CdTl₄I₆ (P4/mnc) by RPBE (remark: it relaxed far from the starting structure) => V/N 50.1 Å^3/atom; vs expt.: volume = 37.16 Å³/atom (293 K, diffraction)
RbPSe₆ (Pca2₁), on the r2SCAN+rVV10 structure by r2SCAN+rVV10 with independent particles and HSE06's gap, where absorption reaches 1 per μm => computed E_g^opt 2.71 eV
rock-salt TaC by RPBE => unit cell dimension a 4.495 Å; vs expt.: a = 4.455 Å (B1 (NaCl), MC_x)
C15 Rh₂Gd by r2SCAN+D4 => unit cell dimension a 7.497 Å; vs expt.: a = 7.525 Å (MgCu2 type)
half-Heusler SnNiTi by r2SCAN0 => unit cell dimension a 5.859 Å; vs expt.: a = 5.94 Å (half-Heusler)
orthorhombic GaLaO₃, on the r2SCAN structure by r2SCAN0 => computed direct band gap 6.76 eV; vs expt.: band gap = 4.4 eV
buetschliite (K₂CaC₂O₆) by vdW-DF-cx => V/N 13.7 Å^3/atom; vs expt.: volume = 13.83 Å³/atom (diffraction)
monoclinic W₂LuKO₈ by AM05 => unit cell dimension a 10.714 Å, lattice parameter b 10.299 Å, c-axis lattice parameter 7.473 Å, beta 131.04 degrees; vs expt.: a = 10.576, b = 10.214, c = 7.487 Å (single crystal, single-crystal X-ray diffraction, on the paper's own axes)
tetragonal BiOI (P4/nmm) by GGA-PBE (remark: the highest polar mode's) => zone-center TO phonon frequency 436 cm-1
B2 YMg (Pm-3m) by SCAN => V/N 27.5 Å^3/atom; vs expt.: volume = 27.37 Å³/atom (diffraction)
CrCs₂O₄ (Pnma) by AM05 => V/N 21.8 Å^3/atom; vs expt.: volume = 20.71 Å³/atom (diffraction)
CsB3O5 (P212121) by AM05 => unit cell dimension a 5.967 Å, lattice parameter b 8.468 Å, c-axis lattice parameter 10.113 Å; vs expt.: a = 6.213, b = 8.521, c = 9.17 Å (diffraction, on the paper's own axes)
CuSiO3·H2O (R-3) by MS2 => V/N 10.0 Å^3/atom; vs expt.: volume = 9.99 Å³/atom (diffraction)
zinc-blende GaAs by HSEsol => highest zone-center phonon frequency with LO-TO splitting 297 cm-1, longitudinal-optical (LO) phonon frequency at the Brillouin zone center 297 cm-1; vs expt.: zone-centre LO phonon = 292.1 cm⁻¹
NiBa₃Sb₂O₉ (P6₃mc) by PBE+U => spin magnetic moment of Ni 1.69 μB
B2 AgSc by optB88-vdW => unit cell dimension a 3.416 Å; vs expt.: a = 3.412 Å (CsCl type, 298 K)
CrCuO₂ (R3̄m) by r2SCANh => C33 507 GPa, C44 30.3 GPa, C66 84.9 GPa; vs expt.: C33 = 470 GPa (experimental value quoted from Aktas et al.)
Li2ZnSnSe4 (Pc) by r²SCAN => computed direct band gap 2.07 eV; vs expt.: band gap = 2.0 eV (powder, diffuse reflectance)
GdB₆ (Pm3̄m) by vdW-DF3-opt2 => V/N 9.8 Å^3/atom; vs expt.: volume = 9.93 Å³/atom (diffraction)
CdCl2 (R-3m), on the r2SCAN+rVV10 structure by HSE06 => computed direct band gap 5.13 eV; vs expt.: band gap = 6.4 eV (single crystal, near-normal-incidence reflectance)
BiTeI (P3m1) by r2SCANh => V/N 40.2 Å^3/atom
B2 CsBr by rev-vdW-DF2 => bulk modulus B 16 GPa; vs expt.: bulk modulus = 15.7 GPa (B2 (CsCl-type))
MnPS3 (C2/m) by RPBE (remark: it relaxed far from the starting structure; in its own antiferromagnetic order) => magnetic moment 0.00 μ_B/atom
Mn3Ta2O8 (I41/a) by PBE+D3 (remark: D3 may have made this false) => spin magnetic moment of Mn 4.06 μB